{"formula": "Pb₂Sc₂Se₅", "sg": "P-3m1, no. 164", "xc": "LDA", "E_f [eV/atom]": -1.12}
{"formula": "NaIO2F2", "sg": "Cmcm", "xc": "LDA", "remark": "doubtful: it includes the strain energy of another functional's geometry", "E_f [eV/atom]": -1.78, "experiment": "formation enthalpy = -848.7 kJ/mol (298 K, solution calorimetry)"}
{"formula": "CoNiSn₄", "sg": "R-3m, no. 166", "xc": "PET-OMat-S (machine-learned potential)", "E_f [eV/atom]": -0.13}
{"formula": "Hf₂S₂SeTe", "sg": "P3m1, no. 156", "xc": "PBE+D3(BJ)", "E_f [eV/atom]": -1.37}
{"formula": "CdSnPBi", "sg": "R3m, no. 160", "xc": "PW91", "remark": "doubtful: it includes the strain energy of another functional's geometry", "E_f [eV/atom]": 0.00}
{"formula": "Mg₃Ni₃As₄", "sg": "P-43m, no. 215", "xc": "AM05", "E_f [eV/atom]": -0.28}
{"formula": "SrAl2TiO6", "sg": "P4/mmm", "xc": "PBEsol", "E_f [eV/atom]": -2.75}
{"formula": "Ca₂NdFe₃O₇", "sg": "Pmm2, no. 25", "xc": "PBE+U", "E_f [eV/atom]": -2.38}
{"formula": "AuInNCl", "sg": "R3m, no. 160", "xc": "PBE+D3(BJ)", "E_f [eV/atom]": 0.27}
{"formula": "alpha-RbAlF₄", "sg": "P4/mbm, no. 127", "xc": "LDA", "E_f [eV/atom]": -3.60}
{"formula": "Sn₃ReS₆Se₂", "sg": "P3m1, no. 156", "xc": "PBE+D3(BJ)", "E_f [eV/atom]": -0.22}
{"formula": "YAlO₃", "sg": "Imma, no. 74", "xc": "PBEsol+D3(BJ)-ATM", "E_f [eV/atom]": -3.48, "experiment": "YAlO3 (perovskite, Pnma): formation enthalpy = -1813.4 kJ/mol (298 K)"}
{"formula": "HfNiGe₂", "sg": "Pmc2₁, no. 26", "xc": "PBE", "E_f [eV/atom]": -0.30}
{"formula": "Ge₂Sb₂Te₅", "sg": "P-1, no. 2", "case": "P-1 atomic arrangement with 50% mixed pairs", "xc": "PBE", "remark": "doubtful: it includes the strain energy of another functional's geometry", "E_f [eV/atom]": -0.06, "experiment": "Ge2Sb2Te5 (layered tetradymite-like, P-3m1): formation enthalpy = -96.16 kJ/mol (298 K, silver-saturated, extrapolated from 455-505 K, EMF of galvanic cells)"}
{"formula": "Gd₆Ir₇Al₁₆", "sg": "Fm-3m, no. 225", "xc": "PBE+U", "E_f [eV/atom]": -0.82}
{"formula": "In2GeSiO7", "sg": "Cm", "xc": "PBE+D3(BJ)", "remark": "doubtful: it includes the strain energy of another functional's geometry", "E_f [eV/atom]": -1.89}